First-principles data

| Compound | Space group | System | Functional | Remark | Result | experiment |
|---|---|---|---|---|---|---|
| Cd3Be2S4Te | R3m | - | PET-OMat-S+D3(BJ) (machine-learned potential) | - | formation energy from the elements -0.64 eV atom⁻¹ | - |
| Ca$_3$MgAsSe$_2$Cl | Immm, No. 71 | - | PBEsol | - | volume 24.0 Å^3/atom | - |
| In$_2$S$_3$ | R$\bar{3}$c, No. 167 | sheared by +1.5% between the [0001] and [1$\bar{1}$00] axes | PBEsol | without LO-TO splitting | top zone-centre optical mode 337 1/cm | unstrained In2S3 (beta, I41/amd): highest zone-centre phonon = 368 cm⁻¹ (300 K, Raman) |
| ZrTa2W3 | P4/mmm | - | revTPSS | - | volume 17.2 Å^3/atom | - |
| Sr$_5$MgSe$_6$ | C2/m, No. 12 | - | PBEsol | - | B$_0$ 47 GPa | - |
| RuTi | R-3m | - | PBEsol | - | B$_0$ 234 GPa | - |
| RhF3 | R-3c | - | r²SCAN | - | volume 11.7 Å^3/atom | volume = 11.64 Å³/atom (diffraction) |
| LiBSiS$_4$ | I$\bar{4}$, No. 82 | - | SevenNet-l3i5 (machine-learned potential) | - | elastic stiffness constant C$_{44}$ 35.03 GPa; Voigt-Reuss-Hill Poisson ratio ν$_{VRH}$ 0.256; longitudinal sound speed in the polycrystalline material 5.838 km/s; transverse sound velocity v$_t$ of the polycrystalline aggregate 3.344 km/s; Debye characteristic temperature from elastic data 417.5 K | - |
| Ti$_2$CuIn | P4/mmm, No. 123 | - | HSE06 | - | average DOS within approximately ±0.2 eV of the Fermi level 0.453 states/eV per atom; electron spin polarization in an energy window around E$_F$ 15.35 %; largest local spin magnetic moment μ$_{spin}$ 0.920 μ_B | - |
| Zn$_4$NiAu | P4/mmm, No. 123 | with the lattice vectors of Pt$_4$NiAu | HSE06 | - | calculated band-gap energy 0.00 eV | - |
| GaB$_2$N$_2$P | P3m1, No. 156 | - | r2SCAN+D3(BJ) | - | average DOS within approximately ±0.4 eV of the Fermi level 0.091 states/eV per atom | - |
| K$_3$P | P6$_3$/mmc, No. 194 | (0001) biaxial strain, ε = +3.6% | vdW-DF-cx | - | volume 36.9 Å^3/atom | - |
| Ba$_4$Zn$_3$CdSn$_4$ | Imm2, No. 44 | - | MACE-MPA-0 (machine-learned potential) | - | formation energy from the elements -0.52 eV atom⁻¹ | - |
| Sc6AsP2Se3 | C2/m | - | r²SCAN | - | average DOS within approximately ±0.4 eV of the Fermi level 0.395 states/eV per atom; frequency of the highest optical mode at Γ in the computed cell 304.5 1/cm; ΔH$_{mix}$ relative to Sc$_2$AsSe (P4/mmm) and Sc$_2$PSe (P4/mmm) -1.043 meV/atom | - |
| CsSnGaF$_6$ | P1, No. 1 | uniaxial strain ε = -1.2% along [001] | HSE06 | - | volume 19.1 Å^3/atom | - |
| RbAg$_3$Te$_2$ | P$\bar{3}$m1, No. 164 | (0001) biaxial strain, ε = +1.6% | PBEsol | - | E$_{strain}$ 1.301 meV/atom; mean biaxial stress (tension positive) 0.368 GPa | - |
| YRuCu | Imma, No. 74 | (001) biaxial strain, ε = +1% | HSE06 | - | volume 17.2 Å^3/atom | - |
| NbWPd$_2$ | Pmmm, No. 47 | - | HSE06 | doubtful | mean magnitude of the group velocity on the Fermi surface 5.968 10⁵ m/s | - |
| CdSn$_2$I$_6$ | C2/m, No. 12 | uniaxial strain ε = -1% along [100] | rVV10 | - | volume 39.8 Å^3/atom | - |
| Y$_6$Hg$_2$AlIn$_3$ | I4mm, No. 107 | - | r2SCAN+SOC | - | calculated band-gap energy 0.00 eV | - |
| Cd$_2$HgZn$_2$Se$_5$ | R3m, No. 160 | - | PBEsol | - | lowest Γ-point phonon frequency excluding acoustic modes (imaginary reported as negative) 21.94 1/cm; direction-averaged lattice contribution to the thermal conductivity at 300 K 1.848 W/(m·K) | - |
| SiC | P4$_2$/mnm, No. 136 | ε$_{biax}$ = +1.6% in the (001) plane, all other strains zero | r2SCANh | - | calculated smallest valence-to-conduction band gap at the same k-point 4.099 eV | unstrained SiC (cubic, F-43m): smallest direct gap = 6.0 eV (300 K) |
| MgSbSe2I | C2/m | - | PBEsol | - | calculated band-gap energy 1.37 eV | - |
| MgSc$_2$C | R$\bar{3}$m, No. 166 | - | HSE06 | - | formation energy from the elements -0.47 eV atom⁻¹ | - |